First-principles data

Compound & Space group & Case & Method & Remark & Result & measured \\
\hline
beryllium telluride (BeTe) & F$\bar{4}$3m, #216 & - & HSE06 & - & calculated smallest valence-to-conduction band separation at the same k-point 4.48 eV & smallest direct gap = 4.1 eV (zinc blende, 300 K, optical reflection) \\
Ca2V2O7 & P-1 & - & HSE06 & - & calculated band-gap energy 4.67 eV & band gap = 2.67 eV (powder, UV-visible absorption edge) \\
magnesium germanium arsenide (MgGeAs$_{2}$) & I$\bar{4}$2d, #122 & - & r²SCAN & - & G 29 GPa; Young's modulus 75.6 GPa & - \\
BeO$_{3}$Sr$_{2}$ & Cmce, #64 & - & r²SCAN & - & bulk modulus 107 GPa & - \\
CdZn3S4 & P-43m & (331) surface & r²SCAN & may be polar & E$_{surf}$ 0.68 J/m² & - \\
GaV$_{8}$ & R$\bar{3}$, #148 & - & r²SCAN & - & crystal density 6.49 g cm⁻³; E$_{compound}$ − E$_{competing}$ phases 38 meV/atom; E$_{coh}$ 4.56 eV/atom; density of states at the Fermi energy 1.06 per eV per atom & - \\
niobium arsenide (NbAs) & I4$_{1}$md, #109 & (110) face & r²SCAN & - & E$_{surf}$ 1.98 J/m² & - \\
AgBaFTe & P4/nmm, #129 & - & r²SCAN & - & bulk modulus 46 GPa & - \\
GdScO3 & Pnma & - & r²SCAN & - & crystal density 6.64 g cm⁻³; E$_{compound}$ − E$_{competing}$ phases -6 meV/atom; E$_{coh}$ 7.11 eV/atom & density = 6.638 g/cm³ (perovskite, from unit-cell volume) \\
(110) Mn$_{3}$Pd$_{5}$ surface & Cmmm, #65 & - & r²SCAN & - & work function 4.18 eV & - \\
corundum (alumina) & - & - & r²SCAN & - & magnetic moment per atom 0.00 μB/atom & - \\
CaH$_{3}$Rh & Pm$\bar{3}$m, #221 & - & r²SCAN & - & formation enthalpy -0.65 eV/atom & - \\